Computed values

We ran PBE0 on Al₄Sb₃As (R3m) and found that its calculated electronic band gap is 1.75 eV. When WMoN₂ (P-6m2) is calculated with DFT (PBEsol), the average volume per atom is 10.0 Å3/atom. When α-MoB₂ (P6/mmm) (at 20 GPa) is calculated with PET-OMAD-S (machine-learned potential), the shear modulus (VRH average) is 215.9 GPa, the E_Hill is 542.8 GPa, the elastic stiffness constant C11 is 700.8 GPa, the elastic stiffness constant C12 is 171.0 GPa, the elastic stiffness constant C13 is 267.1 GPa and the elastic stiffness constant C33 is 541.8 GPa. Experiment gives MoB2 (phase not stated) at ambient pressure a Young's modulus of 569 GPa. When ScAlN₂ (R-3m) (+1.12% shear strain between [0001] and [11-20]) is calculated with DFT (PBEsol), the calculated electronic band gap is 0.68 eV. We ran PBEsol+D3(BJ) on zinc blende BP (-1.5% biaxial strain in the (111) plane) and found that its calculated electronic band gap is 0.95 eV. Experimentally, unstrained BP (F-43m) has a band gap of 2.1 eV. We ran DFT-LDA on calcite-type InBO3 (R-3c) and found that its average volume per atom is 10.1 Å3/atom. Measurements on it find a volume of 10.36 Å³/atom (296 K, diffraction). We ran DFT-LDA on PtK₂ (Fm-3m) and found that its average volume per atom is 31.8 Å3/atom. When ZrTaSi₂ (P4/mmm) is calculated with MACE-MPA-0 (machine-learned potential), the formation energy is -0.41 eV/atom. When L12 MgAg₃ (-2.4% biaxial strain in the (001) plane, other dimensions held) is calculated with DFT (PBE), the DOS within ~0.2 eV of E_F is 0.278 states/eV per atom, the mean Fermi velocity ⟨v_F⟩ is 12.42 10⁵ m/s and the mean in-plane stress (negative in compression) is -4.645 GPa. We ran PW91 on NbTiN₂ (P4/nmm) (remark: doubtful: it includes the strain energy of another functional's geometry) and found that its formation energy is -1.31 eV/atom. We ran revPBE on In₂AlN₃ (P-3m1) and found that its calculated E_g (direct) is 1.273 eV. We ran HSE06 hybrid DFT on Be2C (Fm-3m) and found that its calculated electronic band gap is 1.92 eV. We ran r2SCAN+rVV10 on Al₂Ir (P4/mmm) and found that its DOS within ~0.4 eV of E_F is 0.285 states/eV per atom. When AgAu (P3m1) is calculated with DFT (PBE), the calculated electronic band gap is 0.00 eV. When AlB2P2As (I-4m2) is calculated with DFT-LDA (remark: doubtful), the effective mass of electrons is 0.37 m₀. When YRh₂Ge₂ (I4/mmm) is calculated with DFT (PBEsol), the DOS within ~0.2 eV of E_F is 0.471 states/eV per atom.